DFT results

formula  space group  case  observed  functional  remark  result
V2MoSn  Ama2, No. 40  biaxial ε∥ = -1.5%, (010) plane  -  r2SCAN  -  volume 15.3 Å³/atom
Ti2VSi3  Amm2, No. 38  biaxial ε∥ = +1%, (010) plane  -  AM05  -  density of states within about 0.2 eV of the Fermi level 0.638 states/eV per atom; energy relative to the unstrained cell 1.883 meV/atom; mean in-plane stress, positive in tension 2.253 GPa
Cs2CoH4  I4/mmm  -  -  PBEsol  -  density 3.452 g/cm³; mean distance to the nearest neighbour 1.995 Å; lattice constant a 6.264 Å; lattice constant c 8.063 Å; mean distance from the Co site to its 4 nearest neighbours 1.568 Å
MgCdHfO4  Imma, No. 74  at the lattice parameters of MgZnHfO4  -  evGW@r2SCAN  -  computed smallest direct gap 5.482 eV
Cd2ZnS2Se  P3m1, No. 156  at 3 GPa  -  Stillinger-Weber (force field)  -  volume 23.0 Å³/atom
CS2 (carbon bisulfide)  Cmce, No. 64  at 3 GPa  -  r2SCAN  -  mean electron effective mass 0.97 m_e
SrLi2Pd  Cmcm  on the lattice of SrMg2Pd  -  HSE06  -  computed band gap 0.00 eV
MgGaSbS  R3m, No. 160  -  -  HSE06  doubtful: two programs disagree under PBEsol  lattice constant c 20.51 Å
MnPd2Al4  R-3m, No. 166  -  -  PBEsol  -  volume 14.8 Å³/atom
Ti5Si  R32, No. 155  at 5 GPa  -  PBEsol  -  volume 15.1 Å³/atom
CdHgS2  Pna21  -0.75% biaxial strain in the (001) plane  -  HSE06  -  computed band gap 1.28 eV
La2SnBr2  R-3m, No. 166  -  -  PET-OMat-S+D3(BJ) (machine-learned potential)  -  formation energy -1.59 eV/atom
CsLiSe  Cmcm, No. 63  -  -  PET-MAD-S 1.6+D3(BJ) (machine-learned potential)  -  volume 37.9 Å³/atom
MnFeS2  P-4m2, No. 115  -  -  PBEsol+DMFT  -  largest lasting moment of a d shell in the paramagnet 1.933 μB; largest instantaneous moment of a d shell 2.704 μB; mass enhancement of the quasiparticles 3.499
Co6Al5Ga3  Pm, No. 6  Pm chemical order, 50% hetero-pairs  -  LDA  -  density of states within about 0.4 eV of the Fermi level 0.703 states/eV per atom
Te3As4  R-3m  +2.4% biaxial strain in the (0001) plane  -  r2SCAN+D3(BJ)  doubtful: the average over energy may be far from the value at the Fermi level itself, and can even change the other way  density of states within about 0.2 eV of the Fermi level 0.087 states/eV per atom
Fe3Co3Pt2  P4mm, No. 99  -  -  EAM (force field)  doubtful: it relaxed to a cell whose proportions differ from the given one's by over 8%  volume 11.9 Å³/atom
CaCu6As2  P4/mmm, No. 123  shear strain of +2.25% between the [110] and [001] directions  -  PBEsol  -  density of states within about 0.2 eV of the Fermi level 0.314 states/eV per atom; energy relative to the unstrained cell 0.834 meV/atom; shear stress 0.769 GPa
Mn2Ge  P63/mmc, No. 194  -  -  PBEsol+DMFT  -  largest lasting moment of a d shell in the paramagnet 2.674 μB; largest instantaneous moment of a d shell 3.045 μB
CuP2VS6  P2/c, No. 13  -  -  PBEsol+DMFT  not the ground state  largest lasting moment of a d shell in the paramagnet 2.661 μB; largest instantaneous moment of a d shell 2.896 μB
LaTaN2O  Fmmm, No. 69  +3% [100] uniaxial strain, lateral dimensions fixed  -  r2SCAN  -  mean electron effective mass 0.38 m_e
MoSbF6  R-3, No. 148  -  -  PBEsol+DMFT  -  largest lasting moment of a d shell in the paramagnet 2.876 μB; largest instantaneous moment of a d shell 2.969 μB
WCo2Zn  P4/mmm, No. 123  -  -  PET-OMat-S (machine-learned potential)  -  elastic constant C44 134.2 GPa; Poisson's ratio (Hill average) 0.295; longitudinal speed of sound in a polycrystal 5.197 km/s; transverse speed of sound in a polycrystal 2.803 km/s; elastic Debye temperature 401.4 K
FePdNi6  P-6m2, No. 187  -  -  PET-OMat-S (machine-learned potential)  -  volume 11.5 Å³/atom
Ag2CoI4  P-42m, No. 111  up-up-down spin configuration  -  r2SCAN+rVV10  -  net magnetic moment 0.14 μB/atom
Hf4CrC2Te  P-6m2, No. 187  at the lattice parameters of Hf4AlC2Te  -  r2SCAN  -  net magnetic moment 0.37 μB/atom
YFe4Cu3O12  Im-3, No. 204  tetrahedral magnetic structure  -  PBEsol  -  density of states within about 0.4 eV of the Fermi level 0.639 states/eV per atom; largest spin moment on one atom 1.398 μB; energy relative to the parallel start 33.53 meV per Fe atom
C8H10P2  P21/c, No. 14  -  -  HSE06+D3(BJ)  doubtful  mean electron effective mass 1.71 m_e
La2Ir3CuZn4  P-4m2, No. 115  -  -  PET-OMat-S (machine-learned potential)  -  volume 18.8 Å³/atom
beta-CuCNS  R3m  +0.8% uniaxial strain along [11-20]  CuCNS (rhombohedral beta-CuCNS, R3m): smallest direct gap = 3.84 eV (film, UV-vis absorption)  PBEsol  -  computed smallest direct gap 2.392 eV
Rb2TlLuCl6  P4/mmm  -  -  rev-vdW-DF2  doubtful: the gap is so narrow that the bands may be inverted  hole mass (harmonic mean over directions) 0.240 m_e
IrRu5  Cmmm, No. 65  biaxial ε∥ = -1%, (001) plane  -  r2SCAN  -  lattice constant a 3.763 Å; lattice constant b 11.28 Å; lattice constant c 3.832 Å; density 14.24 g/cm³; mean distance to the nearest neighbour 2.652 Å; shortest distance from Ru to its first shell of neighbours 2.643 Å